DFT results

* ClCuErO6Te2 (P21/c): DFT-r2SCAN volume 16.3 Å3/atom [experiment: volume 16.42 Å³/atom (293 K, diffraction)]
* strontium gallium fluoride (SrGaF6) (R-3m): DFT-r2SCAN g(EF) 0.56 per eV per atom
* O14STe4Y2 (P-1): DFT-r2SCAN energy separation between the two highest valence bands 0.00 eV
* lanthanum yttrium tantalum nitride (La3Y2TaN6) (C2/m): DFT-r2SCAN average partial charge on lanthanum by Bader partitioning 1.58 e, average partial charge on yttrium by Bader partitioning 1.92 e, average partial charge on tantalum by Bader partitioning 2.45 e, average partial charge on nitrogen by Bader partitioning -1.84 e
* RhCmO3 (Pnma): DFT-r2SCAN per-atom electron population of the occupied Rh(4d) states 7.3, rhodium 4d band centre (filled states only, valence band top at zero) -2.73 eV, Cm 6d electron count per atom (filled states) 1.2, centroid of the occupied Cm 6d PDOS (VBM set to zero) -4.49 eV, Cm 5f electron count per atom (filled states) 7.1, centroid of the occupied Cm 5f PDOS (VBM set to zero) -1.57 eV
* intermetallic Sc7Zr2 (P-31m): DFT-r2SCAN Sc 3d contribution to N(EF) in states per eV per Sc atom 1.01, Zr 4d contribution to N(EF) in states per eV per Zr atom 0.76
* thallium indium tin chloride (TlInSnCl6) (P312): r2SCAN+rVV10 energy separation between the two highest valence bands 0.87 eV
* Ba5Nb2O10 (Cmc21): r2SCAN shifted to the HSE06 gap photon energy at which the direct absorption coefficient reaches 1 μm⁻¹ 4.35 eV, calculated absorption onset energy minus bandgap 0.18 eV, photon energy at which the direct absorption coefficient reaches 10 μm⁻¹ 5.21 eV, α_dir(589 nm) 0.00 per μm, ideal solar conversion efficiency of a 0.5 micron thick PV cell without phonon-assisted absorption 0.0 %
* zirconium tin phosphide (Zr5Sn3P) (P63/mcm): DFT-r2SCAN colour parameter L* 76, a* 0.00, b* coordinate in CIELAB colour space 5, CIE 1976 a,b chroma 5
* intermetallic MoMn3Pt12 (P4/mmm): DFT-r2SCAN free-carrier plasma frequency 3.81 eV, Fermi-surface rms average of vF 3.38 ×10⁵ m/s, ρ0 × λ 12.9 ×10⁻¹⁶ Ω m², smallest intraband plasma frequency 2.89 eV, Drude plasma energy (maximum over directions) 4.19 eV, ρλ along the most favorable axis 10.9 ×10⁻¹⁶ Ω m²
* Nb14WFe (Cmmm): DFT-r2SCAN total DOS at the Fermi energy calculated with SOC 1.13 per eV per atom, cohesive energy Ec including the spin-orbit interaction 6.30 eV atom⁻¹
* antimony orthophosphate (Cmcm): r2SCAN shifted to the HSE06 gap photon energy at which the direct absorption coefficient reaches 1 μm⁻¹ 5.18 eV, calculated absorption onset energy minus bandgap 0.16 eV, photon energy at which the direct absorption coefficient reaches 10 μm⁻¹ 5.28 eV, α_dir(589 nm) 0.00 per μm, ideal solar conversion efficiency of a 0.5 micron thick PV cell without phonon-assisted absorption 0.0 %
* La2ZnRuO6 (R-3): DFT-r2SCAN average Bader volume of La 17.6 Å3, average Bader volume of Zn 8.1 Å3, average Bader volume of Ru 10.3 Å3, average Bader volume of O 11.7 Å3
* rubidium bismuth chloride (RbBiCl4) (C2/c): r2SCAN shifted to the HSE06 gap + SOC photon energy at which the direct absorption coefficient reaches 1 μm⁻¹ 3.62 eV, calculated absorption onset energy minus bandgap 0.03 eV, photon energy at which the direct absorption coefficient reaches 10 μm⁻¹ 3.68 eV, α_dir(589 nm) 0.00 per μm, ideal solar conversion efficiency of a 0.5 micron thick PV cell without phonon-assisted absorption 0.8 %
* hafnium tantalum carbide (HfTa3C2) (P-3m1): DFT-r2SCAN total DOS at the Fermi energy calculated with SOC 0.38 per eV per atom, cohesive energy Ec including the spin-orbit interaction 8.00 eV atom⁻¹
* C28H28CdCl2N8 (P-1): r2SCAN+rVV10 n-type DOS effective mass 3.6 m₀, electron effective density of states (Nc) at 300 K 1.7e+20 cm^-3, energy offset of the second conduction band from the first 0.00 eV, valence-band hole effective mass 31 m₀, valence-band density-of-states effective mass 12 m₀, valence band effective density of states Nv at 300 K 1.1e+21 cm^-3